Simulation summary

Within DFT-PBEsol, Li$_2$GeO$_3$ (lithium metagermanate) (space group Cmc2$_1$) (ε$_{biax}$ = -0.8% in the (001) plane) is found to have a lattice parameter a of 9.535 Å, a b lattice parameter of 5.421 Å, a unit cell dimension c of 4.883 Å, a density of 3.540 g/cm^3, an average nearest-neighbor distance ⟨d$_{NN}$⟩ of 1.804 Å and a shortest Li nearest-neighbour distance of 1.917 Å. In the lab, Li2GeO3 (Cmc21) shows a = 9.634, b = 5.481, c = 4.843 Å (diffraction, on the paper's own axes). In the lab, unstrained Li2GeO3 (Cmc21) shows a density of 3.53 g/cm³ (294 K).
Ni$_2$In$_3$ (space group P-3m1) (ε$_{biax}$ = +1% in the (0001) plane) was studied in DFT-PBE, where its lattice parameter a equals 4.476 Å, its unit cell dimension c equals 5.336 Å, its density equals 8.283 g/cm^3, its average nearest-neighbor distance ⟨d$_{NN}$⟩ equals 2.650 Å, its shortest Ni nearest-neighbour distance equals 2.640 Å and its d$_{max}$ from Ni to its first coordination shell equals 2.986 Å. Measurements on unstrained Ni2In3 (δ', D5_13, P-3m1) find a = 4.387, c = 5.295 Å.
TiWO$_4$ (space group Cmmm) (ε$_{biax}$ = +1.2% in the (001) plane) was studied in DFT-PBE, where its lattice parameter a equals 6.756 Å, its b lattice parameter equals 7.000 Å, its unit cell dimension c equals 2.842 Å, its density equals 7.307 g/cm^3, its average nearest-neighbor distance ⟨d$_{NN}$⟩ equals 2.001 Å and its shortest W nearest-neighbour distance equals 1.982 Å.
Cd$_6$Se$_5$Te (space group R3) ([0001] axis strained uniaxially by +1%) was studied in DFT (LDA), where its lattice parameter a equals 7.431 Å, its unit cell dimension c equals 21.33 Å, its density equals 5.846 g/cm^3, its average nearest-neighbor distance ⟨d$_{NN}$⟩ equals 2.625 Å, its shortest Se nearest-neighbour distance equals 2.602 Å and its d$_{max}$ from Se to its first coordination shell equals 2.648 Å.